DFT results

DFT (PBEsol) predicts that rhombohedral calcium orthotellurate in R-3 has a volume of 13.2 Å³/atom.
r²SCAN+rVV10 predicts that tetragonal BiOCl in P4/nmm (no spin) has a volume of 18.6 Å³/atom. As measured, BiOCl (P4/nmm) has a volume of 18.52 Å³/atom (diffraction).
r²SCANh gives triclinic C15 O48 Pb1 Ti8 in P1 a volume of 12.1 Å³/atom.
DFT (r2SCAN) predicts that tetragonal Cu1 Pt2 Ti1 in I4/mmm has a volume of 14.2 Å³/atom.
DFT (r2SCAN) gives Sr2Cu3Sn5 in Ibam a volume of 23.7 Å³/atom.
r²SCAN+D4 gives tetragonal Bi2 Br1 O4 Tb1 in P4/mmm a volume of 17.3 Å³/atom. In experiments on Bi2 Br1 O4 Tb1 (P4/mmm), the volume is 17.27 Å³/atom (diffraction).
r²SCAN+U predicts that ZnFe2O4 in Imma has a volume of 10.6 Å³/atom. When ZnFe2O4 (Fd-3m) is measured, the volume is 10.74 Å³/atom (diffraction).
DFT (r2SCAN) predicts that cubic C1 Pd8 in Fm-3m has a volume of 14.2 Å³/atom.
r²SCANh gives monoclinic Ge1 Mo12 O48 Zn11 in C2 (spin-unpolarized) a volume of 10.8 Å³/atom.
DFT (r2SCAN) predicts that orthorhombic B2 C2 Mg1 in Pnnm has a volume of 9.2 Å³/atom.
DFT (r2SCAN) gives orthorhombic Cs1 O6 V1 W1 in Ima2 a volume of 14.8 Å³/atom.
DFT (r2SCAN) predicts that Bi2O2Te in I4/mmm has a volume of 20.4 Å³/atom.